Simulation summary

Th3Si2 in P4/mbm
functional: anisotropic Eliashberg theory in PBEsol
T_c (aniso. Eliashberg): 0.4 K

trigonal GdCl2 in P-3m1, no. 164
functional: r2SCAN+rVV10
theoretical direct gap E_g^dir: 0.78 eV

HfHg in P4/nmm
functional: r²SCAN
ρ_calc: 14.69 g/cm³
energy relative to competing phases: 42 meV atom⁻¹
cohesive energy of the solid: 3.50 eV/atom
DOS at the Fermi level: 0.69 per eV per atom

K3Sc3Zr2O10 in Cm
functional: r2SCAN+rVV10
modulus of elasticity in shear: 39.8 GPa
E: 103 GPa

scheelite-type LiScF4
functional: r²SCAN
modulus of elasticity in shear: 33.8 GPa
E: 91 GPa

rhombohedral LiHfNS in R-3m, no. 166
functional: r²SCAN
volume per atom: 14.1 Å³/atom

trigonal Li3Mn2In3O8 in P3m1, no. 156
functional: r2SCAN+U
magnetic moment per atom: 0.00 Bohr magnetons per atom

orthorhombic BiCrO3
functional: r²SCAN
ΔE_f: -1.84 eV/atom

trigonal CaScZrN3 in P3m1, no. 156
functional: r²SCAN
ΔE_f: -1.86 eV/atom

tetragonal Na2Li5O2Cl3 in I4/mmm, no. 139
functional: DD-r2SCANH
theoretical bandgap: 7.60 eV

tetragonal PdCu2 in I4/mmm, no. 139
functional: r²SCAN
volume per atom: 12.6 Å³/atom

tetragonal BaNiCuP4 in I-4m2, no. 119
functional: r²SCAN
ρ_calc: 5.02 g/cm³
energy relative to competing phases: 8 meV atom⁻¹
cohesive energy of the solid: 4.11 eV/atom
DOS at the Fermi level: 0.19 per eV per atom

cubic Fe3P in Fm-3m, no. 225
functional: r²SCAN
magnetic moment per atom: 1.56 Bohr magnetons per atom
measured: Fe3P (I-4): saturation moment per atom 1.381 μB (magnetization extrapolated to infinite field and 0 K)

trigonal Ba2Ga3SiH3 in P3m1, no. 156
functional: r²SCAN
ρ_calc: 4.99 g/cm³
energy relative to competing phases: 15 meV atom⁻¹
DOS at the Fermi level: 0.04 per eV per atom

LaNF in C2/m
functional: r2SCAN+rVV10
ΔE_f: -2.66 eV/atom

orthorhombic Ta2VRu3 in Cmmm, no. 65
functional: PBE
ΔE_f: -0.27 eV/atom

orthorhombic Li7Rh6IrB4 in Cmmm, no. 65
functional: r²SCAN
magnetic moment per atom: 0.00 Bohr magnetons per atom

monoclinic SrLaTiMoO6 in Pc, no. 7
functional: HSE06
ΔE_f: -2.97 eV/atom

monoclinic Cs2CeCl4F2 in C2/m, no. 12
functional: r2SCAN+rVV10
ρ_calc: 3.74 g/cm³
energy relative to competing phases: 27 meV atom⁻¹
cohesive energy of the solid: 4.27 eV/atom

tetragonal RbLiCu2S3 in P4_2/mmc, no. 131
functional: r²SCAN
ρ_calc: 3.76 g/cm³
energy relative to competing phases: 68 meV atom⁻¹
cohesive energy of the solid: 3.48 eV/atom
DOS at the Fermi level: 0.61 per eV per atom

monoclinic AgAuBr4 in C2/c, no. 15
functional: HSE06
theoretical bandgap: 1.23 eV

monoclinic Ti2O2(BO3) in C2/c, no. 15
functional: PBE
ρ_calc: 3.91 g/cm³
energy relative to competing phases: 40 meV atom⁻¹
cohesive energy of the solid: 6.82 eV/atom
DOS at the Fermi level: 0.19 per eV per atom

orthorhombic ThRhIn in Pnma, no. 62
functional: r²SCAN
modulus of elasticity in shear: 32 GPa
E: 87 GPa

hexagonal CsYI3 in P6_3/mmc, no. 194
functional: HSE06
theoretical bandgap: 0.35 eV

tetragonal Li2Sr2Nb3O10 in I4/mmm, no. 139
functional: r²SCAN
volume per atom: 12.2 Å³/atom

trigonal ScIr2Sn2 in P-3m1, no. 164
functional: r²SCAN
volume per atom: 19.4 Å³/atom

rhombohedral Sr4Pt3Ge5 in R3, no. 146
functional: r²SCAN
ΔE_f: -0.85 eV/atom

monoclinic CsCrNbCl6 in Cc, no. 9
functional: r2SCAN+U+rVV10
ρ_calc: 2.96 g/cm³
energy relative to competing phases: 109 meV atom⁻¹

tetragonal Tl2TiOBr4 in P4mm, no. 99
functional: r2SCAN+rVV10
ρ_calc: 5.74 g/cm³
energy relative to competing phases: 52 meV atom⁻¹
cohesive energy of the solid: 3.80 eV/atom

monoclinic BaMn2O4 in P2_1/c, no. 14
functional: r2SCAN+U+rVV10
volume per atom: 14.1 Å³/atom

K4Ta3NbO12 in R-3m
functional: r²SCAN
ΔE_f: -2.84 eV/atom

cubic AgCl in Pm-3m, no. 221
functional: r²SCAN
ΔE_f: -0.52 eV/atom
measured: AgCl (Fm-3m): formation enthalpy -127.01 kJ/mol (298.15 K)